Within PBEsol, ZnSnO<sub>2</sub> (No. 6) (under an applied pressure of 4 GPa) is found to have a mean atomic volume of 14 Å^3/atom.
ScGe<sub>2</sub>SbSe<sub>5</sub> (No. 156) (under uniaxial strain of -1.5% in the [1-100] direction) was studied in LDA, where its mean atomic volume equals 23 Å^3/atom.
GeSi2 (P-3m1) (-1% biaxial strain in the (0001) plane) was studied in r2SCAN, where its mean atomic volume equals 21 Å^3/atom.
Within PBE, ordered Hf<sub>0.5</sub>Zr<sub>0.5</sub>O<sub>2</sub> (No. 7) ((001) biaxial strain, ε = -0.8%) is found to have a mean atomic volume of 11 Å^3/atom.
Within PBEsol, ZrSiO<sub>4</sub> (No. 115) is found to have a mean atomic volume of 10 Å^3/atom. Experimentally, ZrSiO4 (I41/amd) has a volume of 10.90 Å³/atom (diffraction).
Within PBEsol, delafossite AgNiO<sub>2</sub> (No. 166) is found to have a mean atomic volume of 11 Å^3/atom. Experiment gives it a volume of 11.45 Å³/atom (diffraction).
Within LDA, Mg3ZnO4 (P4/mmm) is found to have a mean atomic volume of 9 Å^3/atom.
Within PBEsol, ordered In<sub>0.5</sub>Ga<sub>0.5</sub>AlO<sub>3</sub> (No. 146) (under uniaxial strain of +1.2% in the [0001] direction) is found to have a mean atomic volume of 10 Å^3/atom.
Within PBEsol, LiZrAu<sub>2</sub> (No. 225) (under an applied pressure of 2 GPa) is found to have a mean atomic volume of 17 Å^3/atom.
Within LDA, Na6ZnSn2 (C2/m) (-2.4% biaxial strain in the (010) plane) is found to have a mean atomic volume of 25 Å^3/atom. In the lab, unstrained Na6ZnSn2 (C2/m) shows a volume of 28.26 Å³/atom (293 K, diffraction).
NaFeF<sub>4</sub> (No. 14) was studied in PBE+U, where its mean atomic volume equals 14 Å^3/atom. Experiment gives it a volume of 12.99 Å³/atom (diffraction).
Within AM05, NiV<sub>2</sub> (No. 225) is found to have a mean atomic volume of 14 Å^3/atom.
ordered Ga<sub>0.5</sub>Al<sub>0.5</sub>As<sub>0.5</sub>Sb<sub>0.5</sub> (No. 25) ((001) biaxial strain, ε = -2%) was studied in LDA, where its mean atomic volume equals 25 Å^3/atom.
MgSiO<sub>3</sub> (No. 8) (under an applied pressure of 5 GPa) was studied in MACE-MPA-0 (machine-learned potential), where its mean atomic volume equals 10 Å^3/atom. Experiment gives MgSiO3 (Pbca) at ambient pressure a volume of 10.39 Å³/atom (diffraction).
Within PET-MAD-S 1.6+D3(BJ) (machine-learned potential), WSSe (No. 8) is found to have a mean atomic volume of 19 Å^3/atom.
CaFe2PAs (I4mm) (-2% uniaxial strain along [100]) was studied in LDA, where its mean atomic volume equals 14 Å^3/atom.
Within PBEsol, Y2Sc5InN8 (C222) is found to have a mean atomic volume of 12 Å^3/atom.
Within revPBE+D3(BJ), Ba<sub>2</sub>PCl (No. 166) (under uniaxial strain of -0.8% in the [11-20] direction) is found to have a mean atomic volume of 35 Å^3/atom. As measured, unstrained Ba2PCl (R-3m) has a volume of 35.15 Å³/atom (diffraction).
Within r2SCAN, MoNbN<sub>2</sub> (No. 156) (under an applied pressure of 10 GPa) is found to have a mean atomic volume of 12 Å^3/atom.
Within PBEsol, LuInGa<sub>2</sub>O<sub>6</sub> (No. 164) is found to have a mean atomic volume of 12 Å^3/atom.
ordered Sn<sub>0.5</sub>Ge<sub>0.5</sub>Te (No. 10) (ordered variant in P4/mmm) was studied in SevenNet-l3i5 (machine-learned potential), where its mean atomic volume equals 30 Å^3/atom.
CrMoN<sub>2</sub> (No. 164) (P-3m1 ordering, 12% unlike pairs) was studied in PBE, where its mean atomic volume equals 9 Å^3/atom.
GaAlN2 (P3m1) (P3m1 order with 33% unlike pairs) was studied in MACE-MPA-0 (machine-learned potential), where its mean atomic volume equals 11 Å^3/atom.
Sr2NbTiO6 (P4/mmm) (+3% biaxial strain in the (100) plane) was studied in LDA, where its mean atomic volume equals 13 Å^3/atom.